DFT results

Compound; Space group; Method; Remark; Result; lab value
Sr3Fe2RuO8; P4/mmm; r²SCAN; -; "largest atomic moment 3.54 μB; magnetisation 0.00 T; size of the spin polarisation at Fermi level 0.0 %; lead of parallel spins over the best other order -65.6 meV per magnetic atom"; -
KFe4RuO8; P-31m; r2SCAN+U; -; "largest atomic moment 3.58 μB; magnetisation 0.07 T; lead of parallel spins over the best other order -235.9 meV per magnetic atom"; -
CdNpO4; Cmmm; r²SCAN; -; "largest atomic moment 0.94 μB; magnetisation 0.00 T; lead of parallel spins over the best other order -7 meV per magnetic atom"; -
Ti2TaMo; F-43m; r2SCAN+rVV10; -; "largest atomic moment 1.00 μB; magnetisation 0.38 T; size of the spin polarisation at Fermi level 30 %; lead of parallel spins over the best other order 49 meV per magnetic atom"; -
Zr2Mn2TlAl; Cmcm; PBE; -; "largest atomic moment 2.75 μB; magnetisation 0.00 T; size of the spin polarisation at Fermi level 0.0 %; lead of parallel spins over the best other order -52 meV per magnetic atom"; -
SrNiRh; Imma; r²SCAN; -; "largest atomic moment 0.42 μB; magnetisation 0.11 T; size of the spin polarisation at Fermi level 42 %; lead of parallel spins over the best other order 5 meV per magnetic atom"; -
Li2MgMn3O8; R-3m; r2SCAN+U; the magnetic order is undecided; "largest atomic moment 2.65 μB; magnetisation 0.00 T; lead of parallel spins over the best other order 0.0 meV per magnetic atom"; "Li2MgMn3O8 (P4332): net moment = 0.643 μB/atom (roughly, at 1.8 K, by magnetisation measurements, on a polycrystal); Li2MgMn3O8 (cation-ordered cubic spinel, P4332): ordered moment = 3 μB (powder, for Mn, 1.8 K, SQUID magnetisation isotherm up to 7 T)"
Cu3Ge4ReO12; R-3; r²SCAN; -; "largest atomic moment 1.24 μB; magnetisation 0.00 T"; -